compound	symmetry	case	method	remark	result	experiment
In5GaSbPAs4	Pm, no. 6	-	MACE-MPA-0 (machine-learned potential)	-	volume 29.2 Å³/atom	-
alpha-diplatinum silicide	-	neutral V_Si center, 24-atom cell	DFT-PBE	-	density of states within about 0.4 eV of the Fermi level 0.295 states/eV per atom	-
TiPtSe2Te2	Pm, no. 6	neutral Ti_i center, 24-atom cell, from the pure elements	PBE+D3(BJ)	-	formation energy -0.75 eV	-
Ti4AlSi3	I4/mmm, no. 139	-	revPBE	-	density of states within about 0.4 eV of the Fermi level 0.635 states/eV per atom	-
HfZrS3Te	P3m1	neutral Zr vacancy, 24-atom cell, from the pure elements	DFT (LDA)	doubtful: it includes the strain energy of another functional's geometry	formation energy 5.02 eV	-
Bi2OS2	-	sheet	DFT (r2SCAN)	-	calculated widest gap near the Fermi level 1.168 eV; calculated gap between filled and empty levels 1.168 eV	-
BaTl2	P63/mmc, no. 194	-	PET-OMat-S (machine-learned potential)	-	formation energy -0.40 eV/atom	-
orthorhombic platinum monosilicide	Pnma, no. 62	neutral V_Si center, 32-atom cell	DFT-PBEsol	-	density of states within about 0.4 eV of the Fermi level 0.232 states/eV per atom	-
Zn4S3Se	P3m1	neutral S vacancy (site 3 of 3), 32-atom cell, from the pure elements	DFT (r2SCAN)	-	formation energy 4.23 eV	-
NiAs-type PtPb	-	-	DFT-PBE	doubtful: it includes the strain energy of another functional's geometry	formation energy -0.09 eV/atom	formation enthalpy = -69 kJ/mol (give or take 0.034, by direct synthesis calorimetry)
Ti2CTe2	I4/mmm, no. 139	P_Te center, 1 in 10	r2SCAN+rVV10	-	substitution energy 0.35 eV	-
Cd2HgCl6	C2/m	sheet, 1 layer	PET-OMat-S+D3(BJ) (machine-learned potential)	-	cleavage energy 0.19 J/m2	-
Sr2TiMnO6	P4/mmm, no. 123	-	DFT-PBE	-	calculated band gap 0.19 eV	-
ZrSn3Se8	P-3m1, no. 164	sheet, 1 layer	DFT (LDA)	-	ionization energy 6.08 eV	-
2H-gallium monophosphide(11-20) slab	-	7.7 Å film	DFT (LDA)	doubtful: it includes the strain energy of another functional's geometry	surface energy 0.91 J/m2	GaP (zinc-blende, F-43m): surface energy = 1.9 J/m² ((110) face)
FeRh2Ni	P-6m2, no. 187	-	DFT-PBEsol	doubtful	density of states within about 0.2 eV of the Fermi level 1.774 states/eV per atom; mean Fermi velocity 2.543 10⁵ m/s	-
TiSnSSe3	Pm, no. 6	sheet, 2 layers	r2SCAN+D3(BJ)	-	cleavage energy 0.33 J/m2	-
Cu3TaSeS3	R3m, no. 160	-	PET-OMAD-S+D3(BJ) (machine-learned potential)	-	transverse speed of sound in a polycrystal 2.120 km/s; elastic Debye temperature 261.9 K	-
Sn2S3Te	Ima2, no. 46	-	DFT-PBE	-	lattice constant a 7.874 Å; lattice constant b 10.77 Å; lattice constant c 7.562 Å	-
hcp elemental lead	P63/mmc, no. 194	-	PET-OMAD-S (machine-learned potential)	-	volume 30.0 Å³/atom	volume = 29.31 Å³/atom (diffraction)
Si2GeSn	Cm, no. 8	-	DFT-PBE	doubtful: it includes the strain energy of another functional's geometry	formation energy 0.12 eV/atom	-
HfZn2Ge	P4/mmm, no. 123	-	DFT (r2SCAN)	-	density of states within about 0.4 eV of the Fermi level 0.330 states/eV per atom	-
Ga4TeSeS2	-	sheet	DFT (r2SCAN)	doubtful	ionization energy 5.39 eV	-
BiSbSeTe2	R3m, no. 160	sheet, 2 layers	r2SCAN+D3(BJ)	doubtful	electron affinity 5.02 eV	-
IrCuAl2(10-10) slab	P63mc, no. 186	10.8 Å film	revPBE	doubtful: it includes the strain energy of another functional's geometry	surface energy 1.92 J/m2	-
diamond-cubic Ge	Fd-3m	(001) surface, 12.8 Å film, hydrogen-capped	DFT-PBEsol	-	ionization energy 4.55 eV	-
In2ClI	C2/m	-	DFT-PBEsol	doubtful	hole mass (harmonic mean over directions) 0.251 m_e	-
hexagonal diamond elemental tin(0001) slab	P63/mmc, no. 194	3.9 Å film, hydrogen-capped	RPBE	-	ionization energy 4.87 eV	-
GaAlSbAs	I212121, no. 24	-	PBEsol+D3(BJ)	-	calculated band gap 0.54 eV	-
NiAl (nickel monoaluminide)	P213, no. 198	(001) facet, 9.3 Å film	DFT-PBE	-	mean distance to the nearest neighbour 2.411 Å; distance between the film's outermost nuclei 7.672 Å; shortest distance between two atoms 2.371 Å	-
Cu3PTe4	I-42m, no. 121	Cd_Cu center (site 1 of 2), 1 in 12	DFT-PBEsol	-	density of states within about 0.4 eV of the Fermi level 0.306 states/eV per atom	-
HfZr2CN2	P-3m1	-	DFT-PBEsol	-	density of states within about 0.2 eV of the Fermi level 0.286 states/eV per atom; shear modulus (Hill average) 174.3 GPa; Young's modulus (Hill average) 427.1 GPa; elastic constant C11 484.7 GPa; elastic constant C12 136.9 GPa; elastic constant C13 160.5 GPa	-